First-principles data

Calculations on ZnGaAlSe4 (I-4) with DFT-HSE06 yield a calculated minimum direct band gap of 3.005 eV. Calculations on 2H-silver gallium oxide with GW (G₀W₀@PBEsol) yield a calculated minimum direct band gap of 2.849 eV. Experimentally, AgGaO2 (Pna21) has a band gap of 2.2 eV (powder). Calculations on Ga4Al2P5As (Cm, no. 8) (+2% biaxial (001) strain at constant perpendicular cell length) with GW (G₀W₀@PBE) yield a calculated minimum direct band gap of 1.972 eV. Calculations on CuGaSTe (R3m, no. 160) (under uniaxial strain of +1% in the [0001] direction) with r²SCAN+rVV10 yield a calculated minimum direct band gap of 0.807 eV.